First-principles data

According to MS1, NbSiAs [P4/nmm] has an atomic volume of 16.0 Å³/atom. When NbSiAs (P4/nmm) is measured, the volume is 16.04 Å³/atom (diffraction). According to HISS, RhW [Pmma] has an atomic volume of 14.3 Å³/atom. At the DFT-PBEsol level, F2Hg [Pnma] shows an atomic volume of 13.0 Å³/atom. As measured, F2Hg (Fm-3m) has a volume of 14.17 Å³/atom (diffraction). According to r2SCAN0, AsBa2Cl [P4/mmm] has an atomic volume of 35.9 Å³/atom.